DFT results

We ran r2SCAN meta-GGA on beta-iron selenide (#129) and found that its longitudinal sound speed c_l is 2.76 km/s, its transverse sound speed c_T is 1.67 km/s and its T_Debye is 173 K. When it is measured, the Debye temperature is 223 K (in the orthorhombic phase below about 90 K, from the low-temperature heat capacity, on a single crystal).
When CsSCN (Pnma) is calculated with vdW-DF3-opt2, the longitudinal sound speed c_l is 2.75 km/s, the transverse sound speed c_T is 1.35 km/s and the T_Debye is 148 K. Measurements on it find a Debye temperature of 132 K (from elastic constants, from room-temperature ultrasonic elastic constants).
We ran vdW-DF3-opt2 on tungsten and found that its longitudinal sound speed c_l is 5.21 km/s, its transverse sound speed c_T is 2.83 km/s and its T_Debye is 374 K. Measurements on it find a longitudinal speed of sound of 5.41 km/s (bulk (plate) velocity, drawn), a transverse speed of sound of 2890 m/s, or 2.89 km/s (298 K, annealed) and a Debye temperature of 388 K (calorimetric).
We ran vdW-DF3-opt2 on fcc Ir (Fm-3m) and found that its longitudinal sound speed c_l is 5.49 km/s, its transverse sound speed c_T is 3.20 km/s and its T_Debye is 435 K. Experimentally, Ir (Fm-3m) has a longitudinal speed of sound of 5285 m/s (polycrystal, 293 K), a transverse speed of sound of 3050 m/s, or 3.05 km/s (fcc) and a Debye temperature of 420 K (low-temperature value).
We ran PBE+D3 on europium monoxide (#225) and found that its longitudinal sound speed c_l is 4.67 km/s, its transverse sound speed c_T is 2.75 km/s and its T_Debye is 361 K. As measured, it has a Debye temperature of 353 K.
When YIG (#230) is calculated with r2SCAN meta-GGA, the longitudinal sound speed c_l is 7.20 km/s, the transverse sound speed c_T is 3.82 km/s and the T_Debye is 559 K. In the lab, it shows a longitudinal speed of sound of 7.2 km/s (garnet), a transverse speed of sound of 3.886 km/s (garnet, 293 K, Hill average of single-crystal elastic constants, ultrasonic pulse) and a Debye temperature of 562.4 K (garnet).
We ran RPBE on Na2Ti2Sb2O (#139) and found that its longitudinal sound speed c_l is 4.29 km/s, its transverse sound speed c_T is 2.44 km/s and its T_Debye is 285 K. As measured, it has a Debye temperature of 209 K (calorimetric, low-temperature heat capacity fit).
We ran r2SCAN+rVV10 on GdAgGe (P-62m) and found that its longitudinal sound speed c_l is 4.29 km/s, its transverse sound speed c_T is 2.47 km/s and its T_Debye is 296 K.
When Na (Im-3m) is calculated with RPBE, the longitudinal sound speed c_l is 3.30 km/s, the transverse sound speed c_T is 1.63 km/s and the T_Debye is 147 K. Measurements on it find a longitudinal speed of sound of 3310 m/s (293 K), a transverse speed of sound of 1.7 km/s (293 K) and a Debye temperature of 156 K (referred to 0 K).
When titanium aluminum carbide 312 (#194) is calculated with DFT-LDA, the longitudinal sound speed c_l is 9.03 km/s, the transverse sound speed c_T is 5.59 km/s and the T_Debye is 798 K. In the lab, it shows a longitudinal speed of sound of 8.88 km/s (polycrystal, ultrasonic pulse-echo), a transverse speed of sound of 5.44 km/s (polycrystal, ultrasonic pulse-echo) and a Debye temperature of 760 K (from elastic constants, elastic measurements).
When chalcopyrite CuInS2 (I-42d) is calculated with vdW-DF3-opt2, the longitudinal sound speed c_l is 4.66 km/s, the transverse sound speed c_T is 2.28 km/s and the T_Debye is 271 K. In the lab, CuInS2 (I-42d) shows a Debye temperature of 273 K (T -> 0 K).
When 1T-chromium ditelluride (#164) is calculated with r2SCAN+D3 (remark: D3 may have made this false), the longitudinal sound speed c_l is 3.06 km/s, the transverse sound speed c_T is 1.59 km/s and the T_Debye is 175 K.
When rock-salt samarium monotelluride (4f in valence) is calculated with PBEsol+U, the longitudinal sound speed c_l is 3.22 km/s, the transverse sound speed c_T is 1.91 km/s and the T_Debye is 188 K. Experiment gives SmTe (Fm-3m) a Debye temperature of 151 K (NaCl type, 298 K, diffraction, X-ray Debye-Waller factors).
When thallium (#194) is calculated with RPBE, the longitudinal sound speed c_l is 1.64 km/s, the transverse sound speed c_T is 0.709 km/s and the T_Debye is 72.4 K. Experiment gives it a longitudinal speed of sound of 1630 m/s, or 1.63 km/s (293 K), a transverse speed of sound of 480 m/s and a Debye temperature of 96 K (moderate-temperature value).
When the yttrium nickel carbide YNiC2 (#38) is calculated with revPBE, the longitudinal sound speed c_l is 6.87 km/s, the transverse sound speed c_T is 4.00 km/s and the T_Debye is 565 K. Measurements on YNiC2 (Cm) find a Debye temperature of 582 K (calorimetric, relaxation calorimetry).
We ran r2SCAN+D3 on yttrium tritelluride (#63) and found that its longitudinal sound speed c_l is 3.46 km/s, its transverse sound speed c_T is 1.94 km/s and its T_Debye is 197 K. In the lab, it shows a Debye temperature of 184 K (in the charge-density-wave state, from the low-temperature heat capacity, on a single crystal).
When rhombohedral sulfur (#148) is calculated with optB88-vdW, the longitudinal sound speed c_l is 3.36 km/s, the transverse sound speed c_T is 1.97 km/s and the T_Debye is 221 K. In the lab, S (Fddd) shows a Debye temperature of 180 K (calorimetric, from specific heat between 1/2 and 3/4 of the Debye temperature).
When CsCl-type cesium bromide (#221) is calculated with RPBE, the longitudinal sound speed c_l is 1.89 km/s, the transverse sound speed c_T is 0.979 km/s and the T_Debye is 80.0 K. Experimentally, CsBr (Pm-3m) has a longitudinal speed of sound of 2.478 km/s (CsCl type, single crystal, 298 K, Hill average of single-crystal constants, ultrasonic pulse), a transverse speed of sound of 1.393 km/s (CsCl structure, polycrystal, derived from elastic constants and density, VRH average) and a Debye temperature of 123 K (CsCl structure, 298 K, from Debye-Waller factors, X-ray/neutron diffraction or Mossbauer).
When the potassium molybdenum oxide K3Mo10O30 (#12) is calculated with r2SCAN meta-GGA, the longitudinal sound speed c_l is 4.82 km/s, the transverse sound speed c_T is 2.88 km/s and the T_Debye is 353 K. When K0.30MoO3 (alloy, C2/m) is measured, the Debye temperature is 320 K (calorimetric, low-temperature specific heat).
When rhombohedral Sb (R-3m) is calculated with LAK (remark: it relaxed far from the starting structure), the longitudinal sound speed c_l is 2.34 km/s, the transverse sound speed c_T is 1.32 km/s and the T_Debye is 114 K. In the lab, it shows a longitudinal speed of sound of 3420 m/s, a transverse speed of sound of 1800 m/s (295 K) and a Debye temperature of 210 K (rhombohedral, calorimetric).
We ran vdW-DF3-opt2 on orpiment (arsenic trisulfide) (#14) and found that its longitudinal sound speed c_l is 3.44 km/s, its transverse sound speed c_T is 2.07 km/s and its T_Debye is 226 K. When As2S3 (amorphous) is measured, the longitudinal speed of sound is 2.6 km/s (298 K), the transverse speed of sound is 1.49 km/s (290 K) and the Debye temperature is 450 K (calorimetric, glass, from Cp-T curves up to Tg, ±50 K, heat capacity curves).
When rutile NiF2 (P42/mnm) is calculated with optB86b-vdW, the longitudinal sound speed c_l is 5.88 km/s, the transverse sound speed c_T is 2.73 km/s and the T_Debye is 397 K. Experimentally, it has a longitudinal speed of sound of 6.147 km/s (rutile, 300 K, isotropic Hill average from single-crystal elastic constants, ultrasonic pulse), a transverse speed of sound of 3.088 km/s (rutile, 300 K, isotropic Hill average from single-crystal elastic constants, ultrasonic pulse) and a Debye temperature of 459 K (single crystal, from elastic constants).
When rhombohedral nickel subsulfide is calculated with vdW-DF-cx, the longitudinal sound speed c_l is 6.04 km/s, the transverse sound speed c_T is 3.13 km/s and the T_Debye is 441 K.
When A15 Nb3Au is calculated with BLYP, the longitudinal sound speed c_l is 4.61 km/s, the transverse sound speed c_T is 2.08 km/s and the T_Debye is 252 K. In the lab, it shows a Debye temperature of 253 K (by calorimetry).